Computed values

GGA-PBEsol predicts that YMg₂ [P6/mmm, #191] (remark: without LO-TO splitting) has a top zone-centre optical mode of 256 cm⁻¹.

HSE gives PtLaNAs [P4/nmm, #129] (remark: without LO-TO splitting) a top zone-centre optical mode of 702 cm⁻¹.

r²SCAN gives Sn₂OFBr [Cmme, #67] (+3.6% shear strain between [010] and [001]) (remark: without LO-TO splitting) a top zone-centre optical mode of 427 cm⁻¹.

GGA-PBEsol predicts that MnFeNb₂ [Fm3̄m, #225] (remark: without LO-TO splitting) has a top zone-centre optical mode of 239 cm⁻¹.

GGA-PBEsol predicts that In₂Zn₂CdO₆ [R3m, #160] (at 10 GPa) (remark: without LO-TO splitting) has a top zone-centre optical mode of 727 cm⁻¹.

GGA-PBEsol gives AlLiS₂O₈ [C2/m, #12] (remark: without LO-TO splitting) a top zone-centre optical mode of 1296 cm⁻¹.

PET-OMAD-S (machine-learned potential) gives AlIn₄Sb₃P₂ [Cm, #8] (remark: without LO-TO splitting) a top zone-centre optical mode of 400 cm⁻¹.

HSE gives AgCuZnSiSe4 [I-4] (remark: without LO-TO splitting) a top zone-centre optical mode of 415 cm⁻¹.

rev-vdW-DF2 predicts that PtSnS₄ [P3̄m1, #164] (remark: without LO-TO splitting) has a top zone-centre optical mode of 344 cm⁻¹.

r²SCAN predicts that VLa₂ZnO₆ [R3̄, #148] (remark: without LO-TO splitting) has a top zone-centre optical mode of 716 cm⁻¹.

SevenNet-0 (machine-learned potential) gives ZnRh₅ [P4/mmm, #123] (+1.6% biaxial strain in the (001) plane) (remark: without LO-TO splitting) a top zone-centre optical mode of 196 cm⁻¹.

rVV10 predicts that InSbSSe₂ [P3m1, #156] (remark: without LO-TO splitting) has a top zone-centre optical mode of 207 cm⁻¹.

SevenNet-l3i5 (machine-learned potential) predicts that AlRhW [P3₁12, #151] (remark: without LO-TO splitting) has a top zone-centre optical mode of 315 cm⁻¹.

MACE-MPA-0 (machine-learned potential) gives BiZn₄TeSBr [I4̄m2, #119] (remark: without LO-TO splitting) a top zone-centre optical mode of 243 cm⁻¹.

r²SCAN predicts that Pb₃Cu₂Se₂Te₃ [R3m, #160] (remark: without LO-TO splitting) has a top zone-centre optical mode of 142 cm⁻¹.

PET-OMAD-S (machine-learned potential) gives Bi₂Ni [C2/m, #12] (at 1.5 GPa) (remark: without LO-TO splitting) a top zone-centre optical mode of 211 cm⁻¹.

LDA predicts that SnCd₂SiAs₄ [I4̄2m, #121] (remark: without LO-TO splitting) has a top zone-centre optical mode of 390 cm⁻¹.

MACE-MPA-0 (machine-learned potential) gives Al₃Ti₄ [P6/mmm, #191] (+1.5% shear strain between [1-100] and [0001]) (remark: without LO-TO splitting) a top zone-centre optical mode of 414 cm⁻¹.

GGA-PBEsol predicts that CdPb4SSe4 [I-4m2] (remark: without LO-TO splitting) has a top zone-centre optical mode of 220 cm⁻¹.

PET-MAD-S 1.6 (machine-learned potential) predicts that Na2CdSnCl6 [R3] (remark: without LO-TO splitting) has a top zone-centre optical mode of 255 cm⁻¹.

HSE gives GaAs [P42/mnm] (remark: without LO-TO splitting) a top zone-centre optical mode of 285 cm⁻¹. When GaAs (F-43m) is measured, the highest zone-centre phonon is 269.1 cm⁻¹ (polycrystal, 295 K, micro-Raman).

r²SCAN gives TaLaBa₂O₆ [R3̄, #148] (remark: without LO-TO splitting) a top zone-centre optical mode of 785 cm⁻¹.

GGA-PBEsol predicts that Al₂Ti₆C [Fm3̄m, #225] (remark: without LO-TO splitting) has a top zone-centre optical mode of 622 cm⁻¹.

GGA-PBEsol gives SiS₂ [P3₂21, #154] (at 3 GPa) (remark: without LO-TO splitting) a top zone-centre optical mode of 548 cm⁻¹. When SiS2 (bulk chain structure of edge-sharing tetrahedra, Ibam) at ambient pressure is measured, the highest zone-centre phonon is 630 cm⁻¹ (Raman).